Simulation summary

Task: estimate the PET-OMAD-S (machine-learned potential) result for ZrPdSn [Pnma].
Answer: E_f -0.75 eV/atom

Q: What does DFT (PBEsol) give for Ag2Mn2AsS6 [C2/m] (↑↓↑↓ spin stacking of (001) planes)?
A: The magnetic moment is 0.00 μB per atom.

Task: estimate the DFT (LDA) result for V2CrB6 (vanadium chromium boride) [P6/mmm].
Answer: magnetic moment 0.00 μB per atom

Task: estimate the PBEsol+DMFT result for MnPt4Co5 [P4/m].
Answer: largest screened d-shell local moment in the paramagnetic phase 3.353 μB and largest instantaneous d-shell magnetic moment 3.572 μB

Task: estimate the DFT (PBEsol) result for M'-TaLuO4 [P2/c] ((010)-plane biaxial strain: +1.5%).
Answer: hole effective mass (harmonic mean over directions) 1.613 m_e, median optical transition energy 8.377 eV, strain energy 5.361 meV/atom and average of the two in-plane principal stresses (tension taken as positive) 4.918 GPa

Q: What does DFT (r2SCAN) give for zinc-blende HgSe [F-43m] (+1.2% shear strain between [110] and [001])?
A: The strain energy is 0.265 meV/atom and the shear stress component is 0.245 GPa.

Q: What does HSE06+D3 give for CO2 [Pbcn] (at a pressure of 1.5 GPa) (remark: doubtful)?
A: The hole effective mass (harmonic mean over directions) is 2.697 m_e.

Task: estimate the DFT (r2SCAN) result for intermetallic MoCo2Al3 [P4/mmm].
Answer: C33 189.9 GPa, C44 133.4 GPa, VRH Poisson's ratio 0.324, polycrystalline longitudinal elastic wave velocity vl 6.685 km/s, aggregate shear-wave velocity VS 3.412 km/s and Debye temperature from elastic constants 490.1 K

Q: What does DFT (PBEsol) give for ordered In0.375Al0.625P0.125As0.875 [R3m]?
A: The electron effective mass is 0.07 m_e.

Task: estimate the hybrid DFT (HSE06) result for NiRhLa2B2N2 [P-4m2].
Answer: C33 301.7 GPa, C44 74.06 GPa, VRH Poisson's ratio 0.292, polycrystalline longitudinal elastic wave velocity vl 6.052 km/s, aggregate shear-wave velocity VS 3.279 km/s and Debye temperature from elastic constants 459.5 K

Q: What does LAK give for Ba2AlNbO6 [Fm-3m] (-1% biaxial strain in the (111) plane) (remark: doubtful: the result may have an error that comes from the set-up or the analysis)?
A: The electron effective mass is 1.09 m_e.

Q: What does DFT (LDA) give for intermetallic Mn4Co3Pt [P4/mmm] (same cell size and shape as Mn4Co3Ni)?
A: The DOS near EF (about ±0.2 eV) is 1.133 states/eV per atom, the spin polarization near the Fermi level is 29.39 %, the max. atomic spin moment ms is 2.907 μB, the MAE (positive for easy axis) is 0.216 meV/atom, the E_MCA/V (easy axis positive) is 3.192 MJ/m³ and the orbital contribution to the magnetic moment of the most magnetic element is 0.020 μB.

Q: What does hybrid DFT (HSE06) give for AgInGeSe4 [I-4]?
A: The unit cell dimension a is 5.856 angstrom, the lattice parameter c is 11.01 angstrom, the crystallographic density Dx is 5.377 g/cm^3 and the ⟨dNN⟩ is 2.451 angstrom.

Q: What does r2SCAN0 give for double perovskite Ba2YSbO6 [Fm-3m]?
A: The calculated direct gap Eg,dir is 6.992 eV.

In the lab, ZrO (Fm-3m) at ambient pressure shows a volume of 12.33 Å³/atom (diffraction).
Task: estimate the DFT (PBEsol) result for hexagonal ZrO (at a pressure of 5 GPa).
Answer: volume per atom 12.3 Å³ per atom

Experiment gives AgGaSe2 (chalcopyrite, I-42d) a band gap of 1.85 eV.
Q: What does hybrid DFT (HSE06) give for AgGaSe2 (silver gallium selenide) [P4_2/m]?
A: The calculated bandgap energy is 3.47 eV.

Q: What does DFT (PBEsol) give for ordered In0.75Al0.25P0.5Sb0.5 [Pm]?
A: The total-energy difference E − E(ordered Fmm2) is 11.06 meV/atom.

Q: What does DFT (PBEsol) give for Sr3As2 (strontium arsenide) [Fdd2] (remark: doubtful)?
A: The hole effective mass (harmonic mean over directions) is 1.542 m_e.

Q: What does DFT (PBEsol) give for LaAlS3 [R-3c]?
A: The minimum optical phonon frequency ω_min at the Γ point (imaginary modes negative) is 28.14 cm-1.

Q: What does HISS give for n-butane (C4H10) (remark: doubtful)?
A: The electron effective mass is 2.02 m_e.

Q: What does DFT (r2SCAN) give for intermetallic MnFe5Pt2 [Pmmm]?
A: The magnetic moment is 2.43 μB per atom.

Task: estimate the hybrid DFT (HSE06) result for intermetallic Ni7PtSn8 [P-3m1] (uniaxial [1-100] strain of -2.25%).
Answer: DOS near EF (about ±0.4 eV) 0.342 states/eV per atom, strain energy 3.009 meV/atom and uniaxial tensile stress (negative in compression) -2.540 GPa

Q: What does PET-OMAD-S (machine-learned potential) give for intermetallic HfRhPb [Pnma]?
A: The B0 is 103 GPa.

Task: estimate the DFT (r2SCAN) result for stannite-type SnCdCu2Te4 (uniaxial [110] strain of +1%).
Answer: strain energy 0.514 meV/atom and uniaxial tensile stress (negative in compression) 0.574 GPa